Calculated properties

formula & symmetry & case & functional & remark & result & lab value \\
\hline
monoclinic Cu₃GaAl₂Se₆ & C2 & - & HISS & - & calculated largest eigenvalue gap in the neighborhood of the Fermi level 2.547 eV; calculated highest occupied to lowest unoccupied eigenvalue gap 2.547 eV & - \\
wolframite-type ScNbO₄ & - & copper dopant on a niobium site, 1 of 4 replaced & vdW-DF-cx & - & calculated largest eigenvalue gap in the neighborhood of the Fermi level 2.608 eV; calculated highest occupied to lowest unoccupied eigenvalue gap 0.198 eV & undoped ScNbO4 (monoclinic wolframite-type, P2/c): band gap = 4.8 eV (powder, UV-vis diffuse reflectance) \\
monoclinic GaAl₅As₅Sb & Pm & - & DFT-HSE06 & - & calculated largest eigenvalue gap in the neighborhood of the Fermi level 1.492 eV; calculated highest occupied to lowest unoccupied eigenvalue gap 1.492 eV & - \\
triclinic ordered In₀.₁₂₅Ga₀.₇₅Al₀.₁₂₅P & P1 & - & vdW-DF-cx & - & calculated largest eigenvalue gap in the neighborhood of the Fermi level 0.622 eV; calculated highest occupied to lowest unoccupied eigenvalue gap 0.622 eV & - \\
glaserite-type K₃YV₂O₈ & - & chlorine dopant on an oxygen site (2-fold site), Cl doping level: 12.5% & PBE0 & - & calculated largest eigenvalue gap in the neighborhood of the Fermi level 3.406 eV; calculated highest occupied to lowest unoccupied eigenvalue gap 0.000 eV; net magnetic moment of the simulation cell (spin only) 1 μB; highest spin moment of any atom 0.989 μB & - \\
orthorhombic Cd₂GeAs₄ & Pnma & lithium dopant on a cadmium site, 1 of 8 replaced & MGGAC & doubtful: the k-points may have missed a band edge, or a crossing of bands & calculated largest eigenvalue gap in the neighborhood of the Fermi level 0.884 eV & - \\
MoBiF6 & R-3 & neutral Bi vacancy, 32-atom cell & MS-B86bl & - & calculated largest eigenvalue gap in the neighborhood of the Fermi level 0.713 eV; calculated highest occupied to lowest unoccupied eigenvalue gap 0.567 eV & - \\
spinel ZnGa2O4 & Fd-3m & Hf substituting for Zn, 25% Hf & DFT-HSE06 & - & calculated largest eigenvalue gap in the neighborhood of the Fermi level 3.470 eV; calculated highest occupied to lowest unoccupied eigenvalue gap 0.000 eV & - \\
tetragonal Sr₃TiO₅ & I4/mcm & - & r2SCAN50 & - & calculated largest eigenvalue gap in the neighborhood of the Fermi level 7.971 eV; calculated highest occupied to lowest unoccupied eigenvalue gap 7.971 eV & - \\
monoclinic CdHg₃Zn₂Te₆ & Pm & - & PBE0 & - & calculated largest eigenvalue gap in the neighborhood of the Fermi level 1.344 eV; calculated highest occupied to lowest unoccupied eigenvalue gap 1.344 eV & - \\
zircon-type GdVO₄ & - & carbon dopant on an oxygen site, 1 of 24 replaced & RS-DDH & - & calculated largest eigenvalue gap in the neighborhood of the Fermi level 3.189 eV; calculated highest occupied to lowest unoccupied eigenvalue gap 3.189 eV; net magnetic moment of the simulation cell (spin only) 44 μB; highest spin moment of any atom 6.965 μB & - \\
ScTl2BiS4 & P2/m & Pb substituting for Bi, 1 in 4 & r2SCAN+SOC & - & calculated largest eigenvalue gap in the neighborhood of the Fermi level 0.471 eV; calculated highest occupied to lowest unoccupied eigenvalue gap 0.000 eV & - \\